First-principles data

Crystal & Space group & Case & Functional & Remark & Highest phonon wavenumber at q = 0 (without LO–TO splitting) [cm⁻¹] & measured \\
\hline
WMoO4 & Cm & - & PET-OMat-S+D3(BJ) (machine-learned potential) & without LO-TO splitting & 663 & - \\
Ir2TlPb2 & P-3m1 & - & PET-OMat-S (machine-learned potential) & without LO-TO splitting & 125 & - \\
rutile HfO2 & P42/mnm & - & PET-MAD-S 1.6 (machine-learned potential) & without LO-TO splitting & 799 & HfO2 (P21/c): highest zone-centre phonon = 773 cm⁻¹ (Raman scattering) \\
ordered Al$_{1.5}$Ga$_{0.5}$O$_3$ & Cm, No. 8 & +3% biaxial strain in the (010) plane & PET-OMAD-S (machine-learned potential) & without LO-TO splitting & 745 & - \\